Calculations on monoclinic C$_{8}$H$_{10}$CdK$_{2}$N$_{2}$ [No. 15] with hybrid DFT (HSE06) yield a calculated least direct gap of 6.18 eV and a calculated band gap with spin-orbit coupling of 6.16 eV.
Calculations on monoclinic CsCN$_{3}$O$_{6}$ [No. 14] with hybrid DFT (HSE06) yield a calculated least direct gap of 3.64 eV and a calculated band gap with spin-orbit coupling of 3.62 eV.
With hybrid DFT (HSE06), we obtain for orthorhombic KNaS [No. 62] a calculated least direct gap of 3.62 eV and a calculated band gap with spin-orbit coupling of 3.61 eV.
Calculations on monoclinic Cd$_{2}$Ge$_{2}$AsP$_{3}$ [No. 5] with GW (G0W0 from r²SCAN) yield a calculated least direct gap of 1.33 eV, a quasiparticle weight at valence top of 0.76, a quasiparticle weight at conduction bottom of 0.78, a calculated band gap with spin-orbit coupling of 1.32 eV and a calculated least direct gap with spin-orbit coupling of 1.32 eV.
With hybrid DFT (HSE06), we obtain for AlCl5 [No. 8] a calculated least direct gap of 3.32 eV and a calculated band gap with spin-orbit coupling of 3.28 eV.
Calculations on orthorhombic GdScS$_{3}$ [No. 62] with hybrid DFT (HSE06) yield a calculated least direct gap of 2.90 eV. Experimentally, it has a band gap of 2.1 eV (optical band gap).
Calculations on monoclinic C$_{13}$H$_{12}$N$_{4}$O$_{3}$S [No. 11] with hybrid DFT (HSE06) yield a calculated least direct gap of 2.52 eV and a calculated band gap with spin-orbit coupling of 2.50 eV.
With hybrid DFT (HSE06), we obtain for triclinic Na$_{4}$VO$_{4}$ [No. 2] a calculated least direct gap of 2.24 eV.
Calculations on tetragonal Bi$_{2}$Cu$_{2}$ZrO$_{4}$S$_{2}$ [No. 139] with DFT (r2SCAN) yield a calculated least direct gap of 0.95 eV and a calculated band gap with spin-orbit coupling of 0.39 eV.
Calculations on monoclinic PbYbF$_{7}$ [No. 4] with hybrid DFT (HSE06) yield a calculated least direct gap of 4.97 eV.
Calculations on orthorhombic RbMgScO$_{3}$ [No. 63] with hybrid DFT (HSE06) yield a calculated least direct gap of 5.79 eV and a calculated band gap with spin-orbit coupling of 5.76 eV.
With hybrid DFT (HSE06), we obtain for Sn2SeS [Pmn21] a calculated least direct gap of 1.39 eV, a calculated band gap with spin-orbit coupling of 1.01 eV and a calculated least direct gap with spin-orbit coupling of 1.35 eV.
With r²SCAN+rVV10, we obtain for monoclinic Dy(OH)$_{2}$Br [No. 11] (remark: 4f levels left out) a calculated least direct gap of 4.38 eV.
With hybrid DFT (HSE06), we obtain for Li2UF5 [No. 59] a calculated least direct gap of 2.81 eV.
With hybrid DFT (HSE06), we obtain for AuGe12Si16P3 [P1] a calculated least direct gap of 0.64 eV, a calculated band gap with spin-orbit coupling of 0.43 eV and a calculated least direct gap with spin-orbit coupling of 0.60 eV.
With GW (G0W0 from r²SCAN), we obtain for tetragonal ordered Hf$_{0.5}$Zr$_{0.5}$O$_{2}$ [No. 109] a calculated least direct gap of 5.97 eV, a quasiparticle weight at valence top of 0.77, a quasiparticle weight at conduction bottom of 0.82, a calculated band gap with spin-orbit coupling of 5.95 eV and a calculated least direct gap with spin-orbit coupling of 5.98 eV.